First-principles data

SevenNet-l3i5+D3(BJ) (machine-learned potential) predicts that PICl6 [P-421m] has a volume of 30.9 Å³ per atom.
DFT (PBEsol) gives AgAuCu8 [P2/m] a volume of 12.7 Å³ per atom.
DFT (PBEsol) gives ordered ZnSn0.5Ge0.5As0.5Sb1.5 [P1] (at 1.5 gigapascals) a volume of 27.3 Å³ per atom.
PET-MAD-S 1.6 (machine-learned potential) predicts that HfO10V2W [P4] (at 5 gigapascals) has a volume of 12.3 Å³ per atom.
PET-OMat-S (machine-learned potential) predicts that Co3FeV2 [C2] ((001) in-plane biaxial strain of +4.5%) has a volume of 12.1 Å³ per atom.
CHGNet 0.3.0 (machine-learned potential) predicts that AsCo2Ni9 [P4/mmm] has a volume of 11.0 Å³ per atom.
DFT (PBEsol) gives CoNi3V2 [P4/mmm] a volume of 11.1 Å³ per atom.
DFT (PBEsol) gives ErKO2 [R-3m] (-0.8% [0001] uniaxial strain) (remark: doubtful: the cells may be in different spin or electronic states, so their differences needn't come from the stated change) a volume of 15.5 Å³ per atom. When unstrained ErKO2 (R-3m) is measured, the volume is 15.78 Å³/atom (diffraction).
r2SCAN+rVV10 predicts that Al4CuNiRh2 [Amm2] has a volume of 12.8 Å³ per atom.
SCAN gives As2B4NP [P-4m2] a volume of 11.1 Å³ per atom.
PET-OMAD-S+D3(BJ) (machine-learned potential) gives ordered Hg0.25Zn0.75Te [I-42m] a volume of 28.4 Å³ per atom.
r2SCAN meta-GGA predicts that Ag2Ga2La3NiSn [Ima2] has a volume of 23.3 Å³ per atom.
PET-OMAD-S (machine-learned potential) predicts that PtPdCuGa [P4mm] has a volume of 13.7 Å³ per atom.
HSE06 hybrid DFT predicts that F2LiO4Sb3 [Amm2] (remark: doubtful: two programs disagree under PBEsol) has a volume of 16.1 Å³ per atom.
r2SCAN+D4 gives In4Te2SeS [R3m] (+0.75% biaxial strain in the (0001) plane) a volume of 32.3 Å³ per atom.
OFR2 predicts that C2InOTi4 [P-6m2] has a volume of 12.3 Å³ per atom.
SevenNet-0 (machine-learned potential) predicts that HfO4Ta [P4/nmm] has a volume of 10.7 Å³ per atom.
EAM (force field) predicts that Ni4PtTi5 [P4/mmm] (remark: doubtful: it relaxed to a cell whose proportions differ from the given one's by over 8%) has a volume of 14.6 Å³ per atom.
MACE-MPA-0 (machine-learned potential) gives MnPb3Ru4 [I4/mmm] a volume of 17.2 Å³ per atom.
DFT (PBEsol) predicts that Na2InAlTe4 [I-4] has a volume of 35.2 Å³ per atom.
DFT (PBE) predicts that Ti3RuFe2Ge3 [Ima2] has a volume of 14.1 Å³ per atom.
MACE-MPA-0 (machine-learned potential) predicts that RbCrS2O8 [P-3] has a volume of 14.8 Å³ per atom.
LAK predicts that ordered In0.5Ga0.5S0.5Te0.5 [Ima2] (at 4.5 gigapascals) has a volume of 26.3 Å³ per atom.
SevenNet-l3i5 (machine-learned potential) predicts that La2Zr2O7 (lanthanum zirconate) [C2/m] ((001) in-plane biaxial strain of -3%) has a volume of 18.3 Å³ per atom. Experiment gives unstrained La2Zr2O7 (Fd-3m) a volume of 14.26 Å³/atom (diffraction).